First-principles data

With EAM (force field), we obtain for Ta2W3 (space group Fmmm) (biaxially strained by -1.2% in the (010) plane) an elastic strain energy of 6.874 meV per atom and a mean in-plane stress σ_∥ (positive = tensile) of -5.671 GPa.
Calculations on MnFe7 (space group P2/m) (+1% biaxial strain in the (001) plane) with DFT (PBE) yield a computed E_g of 0.0 eV.
With DFT-LDA, we obtain for orthorhombic MgGeN2 (space group Pna21) (+2% biaxial strain in the (100) plane) a volume of 12 Å³ per atom.
Calculations on Mg3MnV8O16 (space group Cm) with r2SCAN meta-GGA yield a net spin moment of 0.2 μ_B/atom.
Calculations on Ta2W3CN4 (space group P-6m2) with r2SCAN meta-GGA yield a volume of 11 Å³ per atom.
With PET-OMat-S (machine-learned potential), we obtain for silicon dioxide (space group P6_222) (biaxially strained by -3% in the (0001) plane) a volume of 14 Å³ per atom. In experiments on unstrained SiO2 (P6222), the volume is 13.23 Å³/atom (diffraction).
With DFT (PBE), we obtain for a 2D slab of ZrSn2S5Se (in the unit cell of Sn2GeS5Se) a ⟨d_NN⟩ of 2.533 Å, a thickness between the outermost atoms of 3.160 Å and a mean bond length between the Zr site and its 6 nearest neighbours of 2.613 Å.
Calculations on Li3MgV8O16 (space group Cm) with PBE+U yield a heat of formation of -2.6 eV/atom.
With HSE06@PBE, we obtain for ZnSnO2 (space group P4mm) a computed E_g of 2.2 eV.
With rSCAN, we obtain for ordered Ga0.5Al0.5 (space group R-3m) (biaxially strained by -3% in the (0001) plane) a density of states N(E) averaged over approximately E_F ± 0.2 eV of 0.371 states/eV per atom.
Calculations on CsCl-type CsI (space group Pm-3m) (-3.6% biaxial strain in the (110) plane, other dimensions held) with DFT (PBE) yield a min. optical phonon freq. at Γ (imag. as negative) of 51.95 1/cm, a mean high-frequency relative permittivity of 3.361 and an isotropically averaged refractive index n(λ → ∞) of 1.833. Experiment gives unstrained CsI (Pm-3m) an electronic permittivity of 3.09 (low temperature) and a refractive index of 1.74 (mid-IR optics).
Calculations on Tm2FeGa6Bi2 (space group P4/mmm) with DFT (PBE) (remark: 4f levels left out) yield a computed E_g sampled on the k-grid (possibly larger than the full-zone gap, set to 0 when less than 0.1 eV) of 0.00 eV.
With DFT (PBE), we obtain for ordered CdSe0.5Te0.5 (space group P-6m2) (P = 1.5 GPa) a density of states N(E) averaged over approximately E_F ± 0.2 eV of 0.149 states/eV per atom and a mean carrier speed at the Fermi energy of 3.843 10⁵ m/s.
With DFT (PBEsol), we obtain for Li8ZrO6 (space group R-3) a heat of formation of -2.3 eV/atom. Measurements on it find a formation enthalpy of -3564.8 kJ/mol (298 K).
With DFT (PBE), we obtain for Ba2SrZr2SnO9 (space group P3m1) a lattice constant a of 5.937 Å, a lattice parameter c of 7.262 Å, a mass per unit volume of 6.049 g/cc, a ⟨d_NN⟩ of 2.262 Å, a minimum first-shell distance around O of 2.087 Å and a distance from oxygen to the furthest atom in its first coordination sphere of 2.108 Å.
With DFT (PBE), we obtain for IrRuNi2Si4 (space group Pm) a volume of 13 Å³ per atom.